Computed values

trigonal Ba2IrTaS6 [P-3m1], element: Ba
functional: r2SCAN+rVV10, harmonic
lowest optical phonon at Γ (negative if imaginary) by r2SCAN: 42 cm⁻¹
highest phonon at Γ without the LO shift by r2SCAN: 398 cm⁻¹
lowest phonon among the waves that double the cell (negative if imaginary) by r2SCAN: -41 cm⁻¹
most imaginary phonon (negative, or 0 if there is none) by r2SCAN: -41 cm⁻¹
top of the phonon spectrum by r2SCAN: 398 cm⁻¹

LiFe3As2 [P4mm]
functional: DFT (r2SCAN)
largest atomic moment: 3.11 μB
magnetisation: 0.19 T
size of the spin polarisation at Fermi level: 14 %
lead of parallel spins over the best other order: -27.4 meV per magnetic atom

monoclinic Sc4Co2Cd2In3 [P2/m]
functional: DFT (r2SCAN)
energy of formation: -0.36 eV per atom

orthorhombic CoCr2Br6 [Pnnm]
functional: r2SCAN+U+rVV10
energy of formation: -0.83 eV per atom

Li7VF9 [Cm]
functional: r2SCAN+U
largest atomic moment: 2.18 μB
magnetisation: 0.00 T
lead of parallel spins over the best other order: -115 meV per magnetic atom

ZnIn2SnN4 [Pm]
functional: DFT (r2SCAN)
net moment: 0.00 μB per atom

Pb2Th3O8 [I4/mmm], compare: mixture
functional: DFT (PBEsol)
band gap in PBEsol: 2.37 eV

orthorhombic Li5MnN4 [Pmmn]
functional: DFT (r2SCAN)
volume: 9.8 Å³ per atom

hexagonal NaMgSb [P63/mmc]
functional: HSEsol
volume: 25.2 Å³ per atom
measured: NaMgSb (P4/nmm): volume 27.57 Å³/atom (diffraction)

orthorhombic K2NaAlAs2 [Ibam]
functional: DFT (PBE)
calculated least direct gap: 1.24 eV

Cs4BaCl6 [R-3c]
functional: r2SCAN+rVV10
net moment: 0.00 μB per atom

monoclinic KClO3 [P21/m]
functional: diffusion Monte Carlo on cohesion (with LDA's fixed nodes, against r2SCAN)
correction by diffusion Monte Carlo to the cohesive energy: -0.18 eV per atom

orthorhombic Ra2BN2H [Cmcm]
functional: r2SCANh
calculated band gap: 2.73 eV

KFeF3 [C2/m]
functional: DFT (r2SCAN)
largest atomic moment: 3.45 μB
magnetisation: 0.33 T
lead of parallel spins over the best other order: -27 meV per magnetic atom
measured: KFeF3 (Pm-3m): ordered moment 4.42 μB (for Fe)

orthorhombic LiFe2F6 [I212121]
functional: r2SCAN+U
energy of formation: -2.62 eV per atom

monoclinic Ca5Lu4O11 [C2/m]
functional: hybrid DFT (HSE06)
calculated band gap: 5.12 eV

monoclinic Y8Fe2As9 [C2/m]
functional: DFT (r2SCAN)
volume: 23.1 Å³ per atom

monoclinic CrTiO3 [P2/m]
functional: r2SCAN+U
net moment: 0.00 μB per atom

LiBO2 [I-42d], gap: G0W0, wavelength: 589, thickness: 500
functional: r2SCAN with independent particles and G0W0's gap, at long wavelengths
long-wave refractive index by independent particles: 1.60
long-wave birefringence by independent particles: 0.007

orthorhombic lithium tellurate [Imma]
functional: hybrid DFT (HSE06)
calculated least direct gap: 3.89 eV

half-Heusler NbCoGe
functional: hybrid DFT (HSE06)
calculated least direct gap: 2.00 eV

tetragonal HgAl2(PO4)2 [I-42m]
functional: DFT (r2SCAN)
density: 2.97 g/cm³
energy above competing phases: 44 meV/atom
cohesive energy: 5.45 eV/atom

Li2MnF6 [I41/amd]
functional: DFT (r2SCAN)
remark: the magnetic order is undecided
net moment: 0.00 μB per atom

monoclinic La2MgRhO6 [P21/c]
functional: DFT (PBE)
density: 6.60 g/cm³
energy above competing phases: -30 meV/atom
cohesive energy: 5.96 eV/atom
states at Fermi level: 0.62 per eV per atom

monoclinic LiCoF4 [P21/c]
functional: r2SCAN+U
density: 3.69 g/cm³
energy above competing phases: -21 meV/atom

rhombohedral Na3AuTe2 [R-3c]
functional: DFT (r2SCAN)
net moment: 0.00 μB per atom

cubic perovskite cesium lead bromide
functional: r2SCAN+rVV10
energy of formation: -1.46 eV per atom

SrTiAs2O6 [R-3]
functional: DFT (r2SCAN)
bulk modulus: 83 GPa

orthorhombic lanthanum titanium oxynitride [P212121]
functional: DFT (PBE)
calculated least direct gap: 1.74 eV

orthorhombic RbGaH2 [Pnma]
functional: DD-RSH-CAM with spin-orbit coupling
calculated excess of the least direct gap over the band gap by DD-RSH-CAM: 0.04 eV

orthorhombic Bi3O3(OH)S [Cmc21]
functional: r2SCAN+rVV10
net moment: 0.00 μB per atom

monoclinic Ni9Al2O12 [C2/m], double counting: following, kelvin: 600
functional: PBEsol+DMFT at 600 K, paramagnetic
gap of the paramagnet by DMFT: 4.7 eV
paramagnet's largest lasting local moment along one axis by DMFT: 1.9 μB
largest instantaneous local moment along one axis by DMFT: 1.91 μB